DFT results

| formula | space group | case | theory | remark | result | measured |
|---|---|---|---|---|---|---|
| tetragonal Au7CoSi2 | I4/mmm, tetragonal | - | LAK | - | largest local magnetic moment (spin contribution) 2.070 μB | - |
| orthorhombic FeTl2Se2 | Ibam, orthorhombic | - | HSE06 | not the ground state | calculated band gap E_g 0.7 eV | - |
| triclinic TiCa4N4 | P-1, triclinic | -3% uniaxial strain along [001] | r2SCAN | - | electron effective mass m* 0.55 m₀ | - |
| AuAg2Se2 | C2/m | - | r2SCAN | - | density of states within about 0.2 eV of the Fermi energy 0.140 states/eV per atom | - |
| tetragonal SnMn2Se4 | I-42m, tetragonal | on the lattice of Mn2GeSe4 | MVS | - | largest local magnetic moment (spin contribution) 4.221 μB | - |
| tetragonal PtCo8 | I4/mmm, tetragonal | +0.5% uniaxial strain along [110] | MACE-MPA-0 (machine-learned potential) | - | atomic volume 12 A^3/atom | - |
| tetragonal Pt3ReY2Si4 | P-4m2, tetragonal | - | HSE06 | - | atomic volume 17 A^3/atom | - |
| InBi | P4/nmm | -1% uniaxial strain along [110] | HSE06 | - | calculated band gap E_g 0.0 eV | - |
| orthorhombic Tl3RbI4 | Cmmm, orthorhombic | - | vdW-DF3-opt1 | doubtful | hole conductivity effective mass (directional harmonic mean) 0.349 m₀ | - |
| hexagonal WMnP2 | P6_3/mmc, hexagonal | - | SevenNet-0 (machine-learned potential) | - | formation energy per atom -0.5 eV/atom | - |
| CuAgHgSiS4 | I-4 | - | PBEsol | - | calculated band gap E_g 0.4 eV | - |
| orthorhombic Ga2Co3Ni3 | Pmmm, orthorhombic | +1.2% biaxial strain in the (001) plane | CHGNet 0.3.0 (machine-learned potential) | - | atomic volume 12 A^3/atom | - |
| monoclinic HfCrNaTe4 | Cm, monoclinic | spins alternating (110) planes | HSE06 | doubtful: it includes the strain energy of another functional's geometry | energy relative to the FM-initialized state 23.54 meV per Cr atom | - |
| NiPd2CuSn4 | C2/m | +2.4% uniaxial strain along [001] | PBEsol | - | atomic volume 19 A^3/atom | - |
| Cd2Zn2SeTe3 | P-4m2 | - | PBEsol | - | hole conductivity effective mass (directional harmonic mean) 0.152 m₀; Hill shear modulus 17.85 GPa; Young's modulus (Voigt–Reuss–Hill average) 47.66 GPa; elastic modulus C11 77.09 GPa; elastic modulus C12 26.58 GPa | - |
| hexagonal Sn4C2TeSe | P-6m2, hexagonal | at 9 GPa | HISS | - | atomic volume 18 A^3/atom | - |
| monoclinic C2H6Zn | P2_1/c, monoclinic | - | HSE06+D3 | - | calculated band gap E_g 5.5 eV | - |
| monoclinic GaIn3Se3S | Cm, monoclinic | -2% biaxial strain in the (100) plane | rev-vdW-DF2 | - | calculated lowest direct bandgap 0.728 eV | - |
| monoclinic KO3Br | P2_1/m, monoclinic | on the lattice of KO3Cl | PBEsol | - | low-frequency dielectric constant 5 | unstrained KO3Br (R3m): static permittivity 7.3 (298 K, at 2 MHz) |
| α-Ti3C2Si | - | - | LDA | - | density of states within about 0.4 eV of the Fermi energy 0.312 states/eV per atom | - |
| CaFeC | P4/nmm | - | PBEsol | - | density of states within about 0.2 eV of the Fermi energy 0.631 states/eV per atom | - |
| orthorhombic AlPdGd | Pnma, orthorhombic | - | PBEsol | - | lowest zone-center optical phonon frequency (negative if imaginary) 59.48 cm-1 | - |
| monoclinic In2Ca3Ge4 | C2/m, monoclinic | - | r2SCAN | - | unit cell dimension a 12.49 angstrom; unit cell dimension b 4.184 angstrom; c-axis length 9.077 angstrom; crystallographic density D_x 4.850 g/cm^3; avg. NN distance r_NN 2.778 angstrom; β angle of the conventional unit cell 112.5 degrees | - |
| trigonal SnZn2Ni3 | P-3m1, trigonal | - | r2SCAN | - | atomic volume 13 A^3/atom | - |
| fcc Ir | Fm-3m | +3% biaxial strain in the (110) plane | MEAM (force field) | - | atomic volume 15 A^3/atom | unstrained Ir (Fm-3m): volume 14.15 Å³/atom (diffraction) |
| Sc4Ga2O | I4/mmm | - | OFR2 | doubtful: the average over energy may be far from the value at the Fermi level itself, and can even change the other way | density of states within about 0.2 eV of the Fermi energy 0.460 states/eV per atom | - |
| α-CF4 | C2/c, monoclinic | at 3 GPa | PBEsol+D3(BJ) | - | electron effective mass m* 1.26 m₀ | - |
| trigonal MnTiHfPb3O9 | P3m1, trigonal | - | MACE-MPA-0 (machine-learned potential) | without LO-TO splitting | highest Γ-point phonon frequency 766 cm-1 | - |
| orthorhombic Au4Ni | Immm, orthorhombic | on the lattice of PdAu4 | r²SCAN+rVV10 | - | calculated band gap E_g 0.0 eV | - |
| tetragonal WHf4C2N3 | I4mm, tetragonal | - | OFR2 | - | formation energy per atom -1.4 eV/atom | - |
| orthorhombic Pd5Mn | Amm2, orthorhombic | +0.75% uniaxial strain along [100] | HSE06 | - | density of states within about 0.4 eV of the Fermi energy 0.736 states/eV per atom; spin polarization around the Fermi energy -19.74 % | - |
| rhombohedral Be2BO3H | R-3c, rhombohedral | -1.5% biaxial strain in the (0001) plane | HSE06 | - | electron effective mass m* 1.23 m₀ | - |